Simulation summary

Q: What does vdW-DF-C09 give for cubic cesium mercury selenide Cs2HgSe (space group Fm-3m) (keeping the Cs2HgTe lattice)?
A: The ν_VRH is 0.283, the longitudinal acoustic velocity (polycrystalline average) is 1.943 km s⁻¹, the polycrystalline transverse sound velocity is 1.069 km s⁻¹ and the Debye temperature ΘD from the average sound velocity is 103.3 K.

Task: estimate the PBEsol result for simple cubic Sb.
Answer: ν_VRH 0.337
In the lab, Sb (rhombohedral, R-3m) shows a Poisson's ratio of 0.33 (polycrystal, derived from measured elastic moduli).

Task: estimate the MACE-MPA-0 (machine-learned potential) result for β′-AgZn (space group Pm-3m).
Answer: ν_VRH 0.394

Q: What does r2SCAN give for rocksalt MgS (space group Fm-3m)?
A: The ν_VRH is 0.211, the longitudinal acoustic velocity (polycrystalline average) is 7.723 km s⁻¹, the polycrystalline transverse sound velocity is 4.677 km s⁻¹ and the Debye temperature ΘD from the average sound velocity is 592.7 K.

Task: estimate the PBE result for cubic rubidium hafnium chloride Rb2HfCl6 (space group Fm-3m) (keeping the Cs2HfCl6 lattice).
Answer: ν_VRH 0.248, longitudinal acoustic velocity (polycrystalline average) 1.830 km s⁻¹, polycrystalline transverse sound velocity 1.059 km s⁻¹ and Debye temperature ΘD from the average sound velocity 107.7 K

Task: estimate the PBE result for cubic Ti4CN3 (space group Pm-3m).
Answer: ν_VRH 0.199, longitudinal acoustic velocity (polycrystalline average) 10.19 km s⁻¹, polycrystalline transverse sound velocity 6.241 km s⁻¹ and Debye temperature ΘD from the average sound velocity 961.1 K

Q: What does PBE give for cubic sodium strontium indium phosphide NaSrIn3P4 (space group P-43m)?
A: The ν_VRH is 0.362, the longitudinal acoustic velocity (polycrystalline average) is 4.050 km s⁻¹, the polycrystalline transverse sound velocity is 1.881 km s⁻¹ and the Debye temperature ΘD from the average sound velocity is 206.8 K.

Task: estimate the r2SCAN result for MgO (space group F-43m) (on the lattice of ZnO).
Answer: ν_VRH 0.338
When unstrained MgO (Fm-3m) is measured, the Poisson's ratio is 0.18 (295 K, Voigt-Reuss-Hill average of measured elastic constants).

Q: What does PBEsol give for cubic GeTe (space group Fm-3m)?
A: The ν_VRH is 0.178, the longitudinal acoustic velocity (polycrystalline average) is 4.272 km s⁻¹, the polycrystalline transverse sound velocity is 2.674 km s⁻¹ and the Debye temperature ΘD from the average sound velocity is 297.0 K.
Experiment gives GeTe (R3m) a Poisson's ratio of 0.27 (resonant ultrasound spectroscopy at room temperature), a longitudinal speed of sound of 3.3 km/s (polycrystal, resonant ultrasound spectroscopy) and a transverse speed of sound of 1.74 km/s (polycrystal, 300 K, resonant ultrasound). Experiment gives GeTe (trigonal, distorted NaCl, R3m) a Debye temperature of 205 K (calorimetric, three-dimensional Debye fit, 50 K to room temperature).

Q: What does PBE give for B3 AlP?
A: The ν_VRH is 0.251, the empirical Vickers hardness estimate is 7.354 GPa, the longitudinal acoustic velocity (polycrystalline average) is 7.976 km s⁻¹, the polycrystalline transverse sound velocity is 4.601 km s⁻¹ and the Debye temperature ΘD from the average sound velocity is 552.0 K.
As measured, it has a Vickers hardness of 9.4 GPa (zincblende) and a Debye temperature of 687 K (300 K).

Task: estimate the PBE result for rock-salt InN (space group Fm-3m) (on the lattice of ZrN).
Answer: ν_VRH 0.274, longitudinal acoustic velocity (polycrystalline average) 6.597 km s⁻¹, polycrystalline transverse sound velocity 3.683 km s⁻¹ and Debye temperature ΘD from the average sound velocity 532.7 K
When unstrained InN (P63mc) is measured, the Debye temperature is 660 K (calorimetric, fit over narrow temperature range, heat capacity Debye fit).

Task: estimate the PBEsol result for L12 LaSn3 (space group Pm-3m).
Answer: ν_VRH 0.280, longitudinal acoustic velocity (polycrystalline average) 3.733 km s⁻¹, polycrystalline transverse sound velocity 2.064 km s⁻¹ and Debye temperature ΘD from the average sound velocity 229.9 K
Measurements on it find a Debye temperature of 205 K (calorimetric, experimental value quoted from Bucher et al.).

Task: estimate the RPBE result for spinel FeCo2S4.
Answer: ν_VRH 0.341, longitudinal acoustic velocity (polycrystalline average) 6.390 km s⁻¹, polycrystalline transverse sound velocity 3.139 km s⁻¹ and Debye temperature ΘD from the average sound velocity 428.2 K

Task: estimate the PBE result for Cs2PtI6 (space group Fm-3m).
Answer: ν_VRH 0.297, longitudinal acoustic velocity (polycrystalline average) 2.032 km s⁻¹, polycrystalline transverse sound velocity 1.092 km s⁻¹ and Debye temperature ΘD from the average sound velocity 104.7 K

Q: What does r2SCAN give for cubic perovskite GeTiO3?
A: The ν_VRH is 0.300, the longitudinal acoustic velocity (polycrystalline average) is 8.147 km s⁻¹, the polycrystalline transverse sound velocity is 4.352 km s⁻¹ and the Debye temperature ΘD from the average sound velocity is 641.6 K.

Task: estimate the r2SCAN result for α-CsPbI3 (space group Pm-3m).
Answer: ν_VRH 0.298, longitudinal acoustic velocity (polycrystalline average) 2.412 km s⁻¹, polycrystalline transverse sound velocity 1.295 km s⁻¹ and Debye temperature ΘD from the average sound velocity 115.9 K

Q: What does LDA give for alpha-Sn (space group Fd-3m)?
A: The ν_VRH is 0.280, the empirical Vickers hardness estimate is 3.512 GPa, the longitudinal acoustic velocity (polycrystalline average) is 3.609 km s⁻¹, the polycrystalline transverse sound velocity is 1.994 km s⁻¹ and the Debye temperature ΘD from the average sound velocity is 204.8 K.
As measured, it has a Debye temperature of 210 K (gray, calorimetric, low-temperature limit). As measured, Sn (I41/amd) has a Vickers hardness of 0.049 GPa and a transverse speed of sound of 1.67 km/s (298 K). As measured, Sn (phase not stated) has a longitudinal speed of sound of 3.32 km/s (plate (bulk) velocity). As measured, Sn (tetragonal, I41/amd) has a Poisson's ratio of 0.33 (298 K).

Q: What does PBEsol give for cubic SnSiO4 (space group F-43m)?
A: The ν_VRH is 0.403, the longitudinal acoustic velocity (polycrystalline average) is 7.323 km s⁻¹, the polycrystalline transverse sound velocity is 2.953 km s⁻¹ and the Debye temperature ΘD from the average sound velocity is 353.1 K.

Task: estimate the WC result for Cu3Au-type TiPt3.
Answer: ν_VRH 0.301, longitudinal acoustic velocity (polycrystalline average) 4.920 km s⁻¹, polycrystalline transverse sound velocity 2.626 km s⁻¹ and Debye temperature ΘD from the average sound velocity 354.9 K

Q: What does LDA give for B1 HfC?
A: The ν_VRH is 0.201, the longitudinal acoustic velocity (polycrystalline average) is 6.396 km s⁻¹, the polycrystalline transverse sound velocity is 3.913 km s⁻¹ and the Debye temperature ΘD from the average sound velocity is 562.2 K.
Experiment gives it a Poisson's ratio of 0.18 (298 K) and a Debye temperature of 553 K (from elastic constants, per gram-atom of alloy).

Task: estimate the r2SCAN result for GeSiO3 (space group Pm-3m).
Answer: ν_VRH 0.256, longitudinal acoustic velocity (polycrystalline average) 8.997 km s⁻¹, polycrystalline transverse sound velocity 5.153 km s⁻¹ and Debye temperature ΘD from the average sound velocity 814.6 K

Task: estimate the LDA result for C15 NaAu2.
Answer: ν_VRH 0.335, longitudinal acoustic velocity (polycrystalline average) 3.460 km s⁻¹, polycrystalline transverse sound velocity 1.724 km s⁻¹ and Debye temperature ΘD from the average sound velocity 214.5 K

Q: What does PBE give for cubic RbPbBr3 (space group Pm-3m)?
A: The ν_VRH is 0.324, the longitudinal acoustic velocity (polycrystalline average) is 2.632 km s⁻¹, the polycrystalline transverse sound velocity is 1.343 km s⁻¹ and the Debye temperature ΘD from the average sound velocity is 128.2 K.

Q: What does PBE give for cubic GeSnO3 (space group Pm-3m)?
A: The ν_VRH is 0.277, the longitudinal acoustic velocity (polycrystalline average) is 6.345 km s⁻¹, the polycrystalline transverse sound velocity is 3.523 km s⁻¹ and the Debye temperature ΘD from the average sound velocity is 490.1 K.

Q: What does PBEsol+D3 give for zinc-blende InP (space group F-43m)?
A: The ν_VRH is 0.301, the empirical Vickers hardness estimate is 4.654 GPa, the longitudinal acoustic velocity (polycrystalline average) is 4.757 km s⁻¹, the polycrystalline transverse sound velocity is 2.537 km s⁻¹ and the Debye temperature ΘD from the average sound velocity is 287.5 K.
When it is measured, the Poisson's ratio is 0.292 (isotropic average of measured elastic constants), the Knoop hardness is 430 kgf/mm² (cubic), the longitudinal speed of sound is 5.16 km/s, the transverse speed of sound is 3.1 km/s (zincblende, 300 K) and the Debye temperature is 420 K (cubic, 300 K).

Task: estimate the PBE+U result for cubic GeHfO4 (space group F-43m).
Answer: ν_VRH 0.409, longitudinal acoustic velocity (polycrystalline average) 5.917 km s⁻¹, polycrystalline transverse sound velocity 2.321 km s⁻¹ and Debye temperature ΘD from the average sound velocity 265.0 K

Task: estimate the PBEsol result for B2 NiAl (space group Pm-3m).
Answer: ν_VRH 0.302, longitudinal acoustic velocity (polycrystalline average) 6.785 km s⁻¹, polycrystalline transverse sound velocity 3.617 km s⁻¹ and Debye temperature ΘD from the average sound velocity 529.5 K
In the lab, NiAl (Pm-3m) shows a Poisson's ratio of 0.318 (ultrasonic pulse-echo).

Task: estimate the PBE result for rocksalt AlN.
Answer: ν_VRH 0.168, longitudinal acoustic velocity (polycrystalline average) 11.55 km s⁻¹, polycrystalline transverse sound velocity 7.298 km s⁻¹ and Debye temperature ΘD from the average sound velocity 1175 K
In experiments on AlN (P63mc), the Poisson's ratio is 0.24 (ceramic). In experiments on AlN (wurtzite, P63mc), the longitudinal speed of sound is 10127 m/s, the transverse speed of sound is 6333 m/s and the Debye temperature is 950 K (0 K, calorimetric).

Q: What does PBE give for cubic RbCdCl3 (space group Pm-3m)?
A: The ν_VRH is 0.311, the longitudinal acoustic velocity (polycrystalline average) is 3.744 km s⁻¹, the polycrystalline transverse sound velocity is 1.960 km s⁻¹ and the Debye temperature ΘD from the average sound velocity is 211.9 K.

Q: What does PBEsol give for zinc-blende GaP (space group F-43m)?
A: The ν_VRH is 0.240, the empirical Vickers hardness estimate is 8.035 GPa, the longitudinal acoustic velocity (polycrystalline average) is 6.113 km s⁻¹, the polycrystalline transverse sound velocity is 3.576 km s⁻¹ and the Debye temperature ΘD from the average sound velocity is 434.3 K.
In the lab, GaP (F-43m) shows a Poisson's ratio of 0.31 (single crystal), a Vickers hardness of 940 kgf/mm² (sphalerite, 50 g load, square pyramid), a longitudinal speed of sound of 6.3 km/s, a transverse speed of sound of 3.75 km/s and a Debye temperature of 446 K (300 K).

Task: estimate the PBE result for cubic cadmium scandium oxide CdSc2O4 (space group Fd-3m).
Answer: ν_VRH 0.322, longitudinal acoustic velocity (polycrystalline average) 6.763 km s⁻¹, polycrystalline transverse sound velocity 3.467 km s⁻¹ and Debye temperature ΘD from the average sound velocity 486.6 K

Task: estimate the optB88-vdW result for zincblende ZnS.
Answer: ν_VRH 0.311, longitudinal acoustic velocity (polycrystalline average) 5.300 km s⁻¹, polycrystalline transverse sound velocity 2.775 km s⁻¹ and Debye temperature ΘD from the average sound velocity 338.8 K
In the lab, it shows a Poisson's ratio of 0.32 (polycrystal, 298 K, multispectral grade, vapor deposited), a longitudinal speed of sound of 5.38 km/s (sphalerite, isotropic polycrystalline average), a transverse speed of sound of 2.776 km/s (295 K, Voigt-Reuss-Hill average of measured elastic constants) and a Debye temperature of 339 K (calorimetric, low-temperature heat capacity).